Calculated properties

1. C in Fd-3m: PBE VRH Poisson's ratio 0.071, theoretical Vickers hardness (H_v, empirical model) 77.30 GPa, longitudinal wave speed c_L in a polycrystal 17.94 km/s, v_t (polycrystal) 12.19 km/s, Debye temperature derived from elastic moduli 2204 K; vs measured: Poisson's ratio = 0.0704 (cubic, 298 K, quasi-isotropic), Vickers hardness = 10000 kgf/mm² (diamond, natural), longitudinal speed of sound = 18.108 km/s (cubic, 298 K, quasi-isotropic), transverse speed of sound = 12.31 km/s (cubic, 298 K, quasi-isotropic), Debye temperature = 2230 K (diamond, low-temperature value)
2. elemental silicon: LDA VRH Poisson's ratio 0.223, theoretical Vickers hardness (H_v, empirical model) 9.942 GPa, longitudinal wave speed c_L in a polycrystal 8.799 km/s, v_t (polycrystal) 5.256 km/s, Debye temperature derived from elastic moduli 642.7 K; vs measured: Poisson's ratio = 0.223, Vickers hardness = 12 GPa, longitudinal speed of sound = 8429 m/s, or 8.429 km/s, transverse speed of sound = 5.34 km/s, Debye temperature = 625 K (diamond type)
3. zinc telluride: PBE VRH Poisson's ratio 0.278, longitudinal wave speed c_L in a polycrystal 3.647 km/s, v_t (polycrystal) 2.023 km/s, Debye temperature derived from elastic moduli 217.0 K; vs measured: Poisson's ratio = 0.3 (isotropic average of measured elastic constants), longitudinal speed of sound = 3.8 km/s (298 K), Debye temperature = 223 K
4. cubic strontium hafnium oxide in #221: PBEsol VRH Poisson's ratio 0.250, longitudinal wave speed c_L in a polycrystal 6.462 km/s, v_t (polycrystal) 3.731 km/s, Debye temperature derived from elastic moduli 514.8 K; vs measured: SrHfO3 (orthorhombic perovskite, Pnma): longitudinal speed of sound = 6118 m/s (ceramic, 298 K, 91% dense, ultrasonic pulse-echo), transverse speed of sound = 3531 m/s, or 3.531 km/s (ceramic, 298 K, 91% dense, ultrasonic pulse-echo), Debye temperature = 490 K (ceramic, from elastic constants, 91% dense, ultrasonic pulse-echo)
5. zinc-blende BP in F-43m: LAK VRH Poisson's ratio 0.102, theoretical Vickers hardness (H_v, empirical model) 27.46 GPa, longitudinal wave speed c_L in a polycrystal 11.82 km/s, v_t (polycrystal) 7.868 km/s, Debye temperature derived from elastic moduli 1125 K; vs measured: Poisson's ratio = 0.19, microindentation hardness = 32 GPa (sphalerite, 100 g load), Debye temperature = 985 K
6. NbCo2 in #227: PBEsol VRH Poisson's ratio 0.286, longitudinal wave speed c_L in a polycrystal 6.748 km/s, v_t (polycrystal) 3.697 km/s, Debye temperature derived from elastic moduli 532.6 K; vs measured: Debye temperature = 495 K (MgCu2 type, calorimetric, extrapolated to 0 K)
7. Cs3Bi in Fm-3m: PBEsol VRH Poisson's ratio 0.291
8. cadmium(II) telluride: r2SCAN VRH Poisson's ratio 0.343, longitudinal wave speed c_L in a polycrystal 3.251 km/s, v_t (polycrystal) 1.591 km/s, Debye temperature derived from elastic moduli 162.7 K; vs measured: Poisson's ratio = 0.41 (zincblende), longitudinal speed of sound = 3.35 km/s (zincblende), transverse speed of sound = 1.7 km/s (zincblende, 300 K), Debye temperature = 163 K (sphalerite, 0 K)
9. inverse perovskite LiSrH3 in Pm-3m: PBEsol VRH Poisson's ratio 0.104, longitudinal wave speed c_L in a polycrystal 6.084 km/s, v_t (polycrystal) 4.046 km/s, Debye temperature derived from elastic moduli 598.1 K
10. ThNi2 in Fd-3m: PBEsol VRH Poisson's ratio 0.355, longitudinal wave speed c_L in a polycrystal 4.122 km/s, v_t (polycrystal) 1.953 km/s, Debye temperature derived from elastic moduli 261.6 K
11. simple cubic arsenic: PBEsol VRH Poisson's ratio 0.294, longitudinal wave speed c_L in a polycrystal 4.839 km/s, v_t (polycrystal) 2.612 km/s, Debye temperature derived from elastic moduli 322.3 K; vs measured: As (R-3m): Debye temperature = 275 K
12. K2TaNbO6 in #225: PBEsol VRH Poisson's ratio 0.240, longitudinal wave speed c_L in a polycrystal 7.858 km/s, v_t (polycrystal) 4.596 km/s, Debye temperature derived from elastic moduli 650.5 K
13. strontium titanium trioxide in #221, using the SrFeO3 cell parameters: PBEsol VRH Poisson's ratio 0.263, longitudinal wave speed c_L in a polycrystal 8.997 km/s, v_t (polycrystal) 5.102 km/s, Debye temperature derived from elastic moduli 761.0 K; vs measured: SrTiO3 (perovskite, Pm-3m): transverse speed of sound = 4.77 km/s (isotropic aggregate value); unstrained SrTiO3 (Pm-3m): Poisson's ratio = 0.24, Debye temperature = 490 K; unstrained SrTiO3 (perovskite, cubic, Pm-3m): longitudinal speed of sound = 8.029 km/s (298 K, Hill average of single-crystal constants, ultrasonic pulse)
14. Ca3AsBr3 in #221, using the Ca3AsCl3 cell parameters: r2SCAN VRH Poisson's ratio 0.266, longitudinal wave speed c_L in a polycrystal 5.046 km/s, v_t (polycrystal) 2.849 km/s, Debye temperature derived from elastic moduli 313.9 K
15. delta-TaN in Fm-3m: PBEsol VRH Poisson's ratio 0.340, longitudinal wave speed c_L in a polycrystal 5.871 km/s, v_t (polycrystal) 2.891 km/s, Debye temperature derived from elastic moduli 441.3 K
16. TiPtSi in F-43m: PBE+SOC VRH Poisson's ratio 0.316, longitudinal wave speed c_L in a polycrystal 5.424 km/s, v_t (polycrystal) 2.811 km/s, Debye temperature derived from elastic moduli 363.8 K